Within HSE06, RbO2Cl (space group #63) (-1% (001) biaxial strain) is found to have a calculated E_gap of 4.17 eV.

Within HSE06, Mg2CdZn2Te5 (space group R3m) is found to have a calculated E_gap of 2.09 eV.

VSn (space group #139) was studied in SG4, where its calculated E_gap equals 0.00 eV.

W3MoS8 (space group Pmm2) was studied in HSE06+D3(BJ), where its calculated E_gap equals 1.24 eV. In experiments on Mo0.25W0.75S2 (alloy, P63/mmc), the optical gap is 1.9 eV (1 layer, reflectance contrast at room temperature).

LiSrZnF6 (space group #149) was studied in revTPSS (remark: doubtful: a missing or small moment may come from starting with too little spin, or none), where its calculated E_gap equals 0.00 eV.

CsClF6 (space group #148) was studied in PBEsol, where its calculated E_gap equals 3.49 eV.

Within PBEsol+D3(BJ), ferroelectric sodium nitrite is found to have a calculated E_gap of 2.27 eV. Experiment gives it an optical gap of 3.14 eV (293 K).

Within LDA, YAg5As (space group #123) is found to have a calculated E_gap of 0.00 eV.

TlCdInCl6 (space group #149) (cell parameters taken from TlHgInCl6) was studied in r²SCAN, where its calculated E_gap equals 3.68 eV.

Within HSE06, Al3Ni2 (space group #71) (+1% (100) biaxial strain) (remark: doubtful: it relaxed to a cell whose proportions differ from the given one's by over 8%) is found to have a calculated E_gap of 0.00 eV.

Ca2PI (space group #160) was studied in r²SCANh, where its calculated E_gap equals 2.59 eV.

BaSr7Si16 (space group #6) was studied in PBEsol, where its calculated E_gap equals 0.49 eV.